Crystal & Space group & Case & Functional & Remark & Calculated energy band gap [eV] & measured \\
\hline
monoclinic CdMn$_2$ZnS$_4$ & Pm, No. 6 & - & DFT-HSE06 & not the ground state & 2.04 & - \\
rhombohedral Al$_2$O$_3$ & R3m, No. 160 & +1.5% biaxial strain in the (0001) plane & DFT-PBEsol & - & 3.80 & unstrained Al2O3 (α, R-3c): band gap 8.8 eV (300 K) \\
tetragonal BaFe$_2$As$_2$ & - & +1.2% biaxial strain in the (001) plane & DFT (LDA) & - & 0.00 & unstrained BaFe2As2 (phase not stated): band gap 0 eV (a metal, no gap) \\
TiOCl & - & 2D slab & HSEsol & - & 0.00 & - \\
InTaO2 & R-3m & - & DFT (LDA) & - & 0.00 & - \\
cubic MgRh & Pm$\bar{3}$m, No. 221 & on the lattice of MgAg & DFT-r2SCAN & - & 0.00 & - \\
hexagonal LaHg$_5$ & P6/mmm, No. 191 & - & DFT (LDA) & - & 0.00 & - \\
hexagonal Mn$_2$SeTe & P$\bar{6}$m2, No. 187 & +2.4% biaxial strain in the (0001) plane, other dimensions held & DFT-PBE & doubtful: the gap is so narrow that the bands may be crossed or inverted & 0.09 & Mn2SeTe (alloy, P63mc): band gap 2.7 eV (film, UV-visible optical transmission) \\
chloromagnesite (MgCl$_2$) & - & +2.4% biaxial strain in the (0001) plane & HSE06@PBE & - & 6.61 & unstrained MgCl2 (R-3m): band gap 9.2 eV \\
BiSbSeTe2 & R3m & - & DFT-HSE06 & - & 0.23 & - \\
cubic Al$_3$GaP$_4$ & P$\bar{4}$3m, No. 215 & - & r2SCAN+D4 & - & 1.97 & - \\
orthorhombic In$_4$AlP$_2$Sb$_3$ & Imm2, No. 44 & +1% biaxial strain in the (001) plane & PBE0 & - & 1.18 & - \\